DFT results

Fe4Ni5Pt3 in Amm2, orthorhombic by PBEsol (remark: doubtful: it relaxed to a cell whose proportions differ from the given one's by over 8%) -> density of states within about 0.4 eV of the Fermi level 1.011 states/eV per atom, spin polarisation near the Fermi level -44.67 %, largest spin moment on one atom 2.890 μB
GeRhRuTa(100) in I-4m2, tetragonal, 4.0 Å film by HSE12s+SOC -> calculated band gap 0.00 eV
As8Ga9N in P31m, trigonal, neutral As-site vacancy (site 3 of 3), 36-atom cell, from the pure elements by MACE-MPA-0+D3(BJ) (machine-learned potential) -> defect formation energy 2.35 eV
BaV3O8 in P21/m, K substituting for Ba, 1 in 4 by r2SCAN+rVV10 (remark: doubtful: it includes the strain energy of another functional's geometry) -> substitution energy 3.58 eV
CaLaSe2(001) in I41/amd, tetragonal, 8.9 Å film by r2SCAN+SOC (remark: doubtful) -> work function 2.19 eV
GeTe2 in C2/c, (001) surface, 11.5 Å film by PBEsol -> electron affinity 4.88 eV
Cu4Si4Y3 in Immm, orthorhombic by r2SCAN -> lattice constant a 4.131 Å, lattice constant b 6.525 Å, lattice constant c 13.67 Å, density 5.709 g/cm³, mean distance to the nearest neighbour 2.580 Å, mean distance from Si to its 3 nearest neighbours 2.463 Å
cubic perovskite Cl3MnTl in Pm-3m, cubic, Cu substituting for Mn, 1 in 6 by HISS -> calculated widest gap near the Fermi level 2.604 eV, calculated gap between filled and empty levels 1.554 eV, net spin moment of the cell 4 μB, largest spin moment on one atom 4.585 μB
Cl8NW2 in P-1, triclinic, O substituting for N, 1 in 4 by r2SCAN (remark: doubtful: it includes the strain energy of another functional's geometry) -> substitution energy -1.98 eV
LaO2(010) in Immm, orthorhombic, 13.2 Å film by r2SCAN+rVV10 -> electron affinity 1.46 eV
NiSn3(10-10) in P63/m, hexagonal, 12.2 Å film by PBEsol -> surface energy 0.51 J/m2
Co6HfSi6Ti2 in Fmmm, orthorhombic by r2SCAN -> calculated band gap 0.00 eV
Au5SrZn(100) in I-4m2, tetragonal, 10.7 Å film by HSE06 -> work function 4.42 eV
Al2CoSi2(010) in C2/m, monoclinic, 3.7 Å film by vdW-DF3-opt1 -> density of states within about 0.2 eV of the Fermi level 0.611 states/eV per atom
N5Sc4Ti in I4/mmm, tetragonal by HSEsol -> calculated band gap 0.00 eV
Mg3Zr4(0001) in P63/m, hexagonal, 5.0 Å film by r2SCAN+rVV10 -> density of states within about 0.2 eV of the Fermi level 1.127 states/eV per atom
antifluorite Mg2Ge in Fm-3m by PBEsol0 -> calculated widest gap near the Fermi level 1.102 eV, calculated gap between filled and empty levels 1.102 eV; vs experiment: band gap = 0.54 eV (polycrystal)
Sr2CaPt6PdB2 in P-1, neutral Pt-on-B antisite, 36-atom cell by PBEsol -> density of states within about 0.4 eV of the Fermi level 0.378 states/eV per atom
B8Co7Ni in Pm, monoclinic, neutral Co-site vacancy (site 6 of 7), 32-atom cell by HSE06 -> density of states within about 0.4 eV of the Fermi level 0.208 states/eV per atom
NpCu2Ge2 in I4/mmm, Ni substituting for Cu, 1 in 10 by r2SCAN (remark: doubtful: the cells may be in different spin or electronic states, so their differences needn't come from the stated change) -> density of states within about 0.4 eV of the Fermi level 0.494 states/eV per atom, spin polarisation near the Fermi level 48.00 %
CaPb in P4/mmm, (110) surface, 5.0 Å film by LDA (remark: doubtful: it includes the strain energy of another functional's geometry) -> surface energy 0.59 J/m2
Ba2LaO6Sb in C2/m, monoclinic, Ge substituting for Sb, 1 in 4 by PBEsol -> net spin moment of the cell 1 μB, largest spin moment on one atom 0.158 μB
thortveitite-type O7Sc2Si2, Ni substituting for Sc, 1 in 6 by N12 -> net spin moment of the cell 1 μB, largest spin moment on one atom 0.740 μB
D0c AlPt3, Nb substituting for Al, 25% Nb by r2SCAN+SOC -> density of states within about 0.4 eV of the Fermi level 0.449 states/eV per atom
TlI-type BrTl, sheet, 4 layers by LDA -> electron affinity 3.38 eV
Co3Cu3Ni5 in Cm, monoclinic by HSE06 -> calculated band gap 0.00 eV
SbTe in P-3m1, trigonal, Pd substituting for Sb (site 2 of 3), 1 in 24 by r2SCAN+D3(BJ) -> substitution energy 0.07 eV
As3GeNi4Y2 in P-4m2, tetragonal, Co substituting for As (5-fold site), 16.7% Co by PBEsol -> lattice constant a 4.021 Å, lattice constant c 9.512 Å, mean distance from the doped site to its 5 nearest neighbours 2.332 Å, change in volume per atom -0.459 %
cubic Cu3N, Ti substituting for Cu, 1 in 24 by r2SCAN+rVV10 (remark: doubtful: the moment doesn't fit the electron count, so bands are partly filled on this k-mesh) -> net spin moment of the cell 1.599 μB, largest spin moment on one atom 0.770 μB
AsBi2Hf4P in P-3m1, trigonal, neutral P self-interstitial, 32-atom cell, from the pure elements by r2SCAN -> defect formation energy 2.88 eV
C15 Cr2Nb by vdW-DF2 -> density of states within about 0.4 eV of the Fermi level 1.233 states/eV per atom
Ge2PdPtTi2 in Pm, monoclinic, neutral Ge-site vacancy (site 7 of 8), 48-atom cell by r2SCAN -> calculated widest gap near the Fermi level 0.373 eV, calculated gap between filled and empty levels 0.000 eV